Simulation summary

Crystal  Symmetry  System  Method  Remark  Result  experiment
tetragonal SrTiO<sub>3</sub>  -  -1% (001) biaxial strain  WC  -  theoretical direct band gap 2.047 eV  unstrained SrTiO3 (perovskite, I4/mcm): band gap = 3.26 eV (single crystal, 3 K, optical absorption)
Ta<sub>12</sub>NiRh<sub>3</sub>  Fm-3  -  DFT (r2SCAN)  -  density of electronic states g(E) within roughly 0.4 eV on either side of the Fermi level 0.692 states/eV per atom  -
rhombohedral perovskite KNbO<sub>3</sub>  -  -4.5% (11-20) biaxial strain  WC  -  E<sub>strained</sub> − E<sub>unstrained</sub> 57.90 meV/atom; avg. in-plane stress (+ = tension) -17.73 GPa  -
Ba<sub>2</sub>Cu<sub>2</sub>PAs  P-6m2  -  PET-MAD-S 1.6 (machine-learned potential)  -  compression modulus 57 GPa  -
IrGe  Pnma  -  DFT (LDA)  -  density of electronic states g(E) within roughly 0.2 eV on either side of the Fermi level 0.544 states/eV per atom  -
La2AsSe  C2/c  -  BEEF-vdW  -  density of electronic states g(E) within roughly 0.4 eV on either side of the Fermi level 0.530 states/eV per atom; energy relative to the Pmmn ordering -4.176 meV/atom  -
Rb<sub>3</sub>ErV<sub>2</sub>O<sub>8</sub>  P-3m1  +2.4% equibiaxial strain in (11-20), other strain components zero  hybrid DFT (HSE06)  not the ground state  net spin moment 0.21 μB per atom  -
Cs<sub>4</sub>AuH<sub>3</sub>  Fmmm  -  hybrid DFT (HSE06)  -  theoretical direct band gap 2.475 eV  -
CdAl<sub>7</sub>  Fm-3m  -  hybrid DFT (HSE06)  doubtful  density of electronic states g(E) within roughly 0.2 eV on either side of the Fermi level 0.376 states/eV per atom  -
Ti<sub>5</sub>Al  Cmmm  +1.6% equibiaxial strain in (001), other strain components zero  DFT (r2SCAN)  -  average nearest-neighbor distance 2.894 Å; shortest Ti–neighbor distance in the first coordination shell 2.894 Å; longest Ti–neighbour distance in the first coordination sphere 2.946 Å  -
Mo<sub>3</sub>Co<sub>3</sub>Ru<sub>2</sub>  Pmm2  -  DFT-PBEsol  -  ΔH<sub>f</sub> 0.18 eV per atom  -
CaSn2S3  I4/mmm  -  PET-OMAD-S (machine-learned potential)  without LO-TO splitting  top zone-centre optical mode 224 cm-1  -